1. Ni2Ge (P-62m): DFT-r2SCAN average volume per atom 11.7 Å^3/atom
2. PtAu3 (C2/m): DFT-r2SCAN a-axis length 9.505 angstrom, unit-cell parameter b 2.940 angstrom, theoretical density 19.31 g/cm^3, ⟨dNN⟩ 2.845 angstrom, conventional unit cell angle β 100.8 degrees, minimum first-shell distance around Pt 2.841 angstrom
3. Pt2AgAu5 intermetallic (I4/mmm, #139): DFT-r2SCAN a-axis length 5.788 angstrom, length of lattice vector c 8.051 angstrom, theoretical density 18.26 g/cm^3, ⟨dNN⟩ 2.870 angstrom, Pt–neighbour distance averaged over the 12 closest atoms 2.878 angstrom
4. Zr2NbAu intermetallic (P4/mmm, #123): DFT-HSE06 average volume per atom 20.0 Å^3/atom
5. K2YBiS4 (potassium yttrium bismuth sulfide) (P2/m, #10), +2.25% uniaxial strain along [100], other dimensions held: GW (G₀W₀@r²SCAN) computed bandgap energy 3.28 eV
6. Au (Fm-3m), +2% uniaxial strain along [110]: revTPSS mean density of states in a window of roughly ±0.2 eV centred on EF 0.284 states/eV per atom, average Fermi velocity 13.47 10⁵ m/s, Drude ħω_p (rms average over x, y and z) 8.858 eV, ρ × λ (directional average) 8.566 10⁻¹⁶ Ω m²; vs lab value: unstrained Au (Fm-3m): plasma energy = 9 eV (approximate, Drude plasma energy)
7. La3Ga2 intermetallic (I4/mmm, #139), -3% biaxial strain in the (001) plane: r²SCAN+SOC mean density of states in a window of roughly ±0.2 eV centred on EF 1.089 states/eV per atom, total energy per atom referenced to zero strain 6.499 meV/atom, average in-plane stress (σxx + σyy)/2 (tensile > 0) -0.820 GPa
8. iron orthovanadate (F222, #22), on the lattice of FeNbO4: rev-vdW-DF2 mean density of states in a window of roughly ±0.4 eV centred on EF 0.284 states/eV per atom, maximum atom-resolved spin moment 3.699 μ_B; vs lab value: unstrained FeVO4 (P-1): ordered moment = 4.51 μB (for Fe, the largest of three sites, along the ellipse's major axis, at 2 K, by neutron diffraction)
9. Hf2ZrIr6Pt3 (C2/m), +1.5% biaxial strain in the (001) plane: AM05 average volume per atom 15.5 Å^3/atom
10. W7Cu intermetallic (C2/m, #12), on the lattice of W7Ag: DFT-PBEsol e-ph coupling constant 0.326, mean free path le of conduction electrons at room temperature 8.853 nm
11. Rb3RhH6 (Fm-3m), -1.6% uniaxial strain along [110]: WC total energy per atom referenced to zero strain 0.429 meV/atom, uniaxial normal stress (compression negative) -0.583 GPa
12. HgPSb (Cm, #8), +0.8% uniaxial strain along [010]: DFT-r2SCAN mean density of states in a window of roughly ±0.2 eV centred on EF 0.093 states/eV per atom
13. CaMgSi (P63mc): rMS-RPBEl mean density of states in a window of roughly ±0.2 eV centred on EF 0.070 states/eV per atom
14. beryllium monosulfide (P42/mnm, #136): DFT-r2SCAN computed bandgap energy 3.76 eV; vs lab value: BeS (F-43m): band gap = 5.5 eV
15. BaCaAg2P2 (barium calcium silver phosphide) (P-3m1, #164): DFT-PBEsol B0 64 GPa
16. vanadium(V) sulfide (P21/m, #11): r²SCAN+D3(BJ) minimum first-shell distance around V 2.025 angstrom, largest V–ligand distance in the first coordination shell 2.602 angstrom
17. Ba2BeN2 (barium beryllium nitride) (I4/mmm, #139), -0.75% uniaxial strain along [100]: mBEEF average volume per atom 20.4 Å^3/atom
18. BGaNP (Pmc21, #26), -2.4% uniaxial strain along [100]: PET-MAD-S 1.6+D3(BJ) (machine-learned potential) total energy per atom referenced to zero strain 6.250 meV/atom, uniaxial normal stress (compression negative) -7.229 GPa
19. Heusler AlHfRh2: optB88-vdW mean density of states in a window of roughly ±0.2 eV centred on EF 0.793 states/eV per atom, average Fermi velocity 3.423 10⁵ m/s
20. BaGaAlSe4 (barium gallium aluminum selenide) (P4/nbm, #125), -0.75% biaxial strain in the (001) plane: rVV10 computed minimum vertical band gap 1.915 eV
21. InAlN2 (P3m1), at 7.5 GPa: DFT-PBEsol average volume per atom 12.3 Å^3/atom
22. Fe5Ga intermetallic (Cmmm, #65), +0.8% biaxial strain in the (001) plane: DFT-PBEsol net spin moment 1.79 Bohr magnetons per atom
23. magnesium boronitride (P4/mmm, #123), +1% uniaxial strain along [001]: PBEsol on HSE06 bands+SOC directionally averaged electron mobility at room temperature 175.5 cm²/Vs, μe along the stress axis at room temperature 105.0 cm²/Vs, average μe perpendicular to the stress direction at room temperature 210.7 cm²/Vs
24. GeP3Pb2W6 (Cmm2, #35): DFT-PBEsol average volume per atom 16.4 Å^3/atom
25. Rb2AuCl (rubidium gold chloride) (Fm-3m, #225): PET-OMat-S (machine-learned potential) longitudinal wave velocity of the polycrystalline aggregate 2.118 km/s, polycrystalline transverse sound velocity 1.131 km/s, Debye temperature ΘD from the average sound velocity 114.7 K
26. Hf2ZrRh intermetallic (P4/mmm, #123), +0.8% uniaxial strain along [110]: SG4 (remark: without LO-TO splitting) maximum zone-center phonon frequency (no LO-TO splitting) 188 1/cm
27. Mg2Zr2Hg (I4/mmm): HSE12 B0 71 GPa
28. CsK4H5 (cesium potassium hydride) (C2/m, #12), -1.5% biaxial strain in the (001) plane, other dimensions held: DFT-r2SCAN total energy per atom referenced to zero strain 1.167 meV/atom, average in-plane stress (σxx + σyy)/2 (tensile > 0) -0.527 GPa
29. Br4Cl2CsSbZn (C2, #5): DFT-PBEsol B0 14 GPa
30. CGeSi6Sn4 (C2, #5), +1.2% biaxial strain in the (001) plane: DFT-r2SCAN frequency of the lowest Γ-point optical mode (negative values denote imaginary frequencies) 72.35 1/cm
31. rubidium tellurate (I4/mmm, #139): MACE-MPA-0 (machine-learned potential) frequency of the lowest Γ-point optical mode (negative values denote imaginary frequencies) 86.54 1/cm
32. AgCdCuSiTe4 (I-4, #82): TASK electron effective mass m* 0.13 mₑ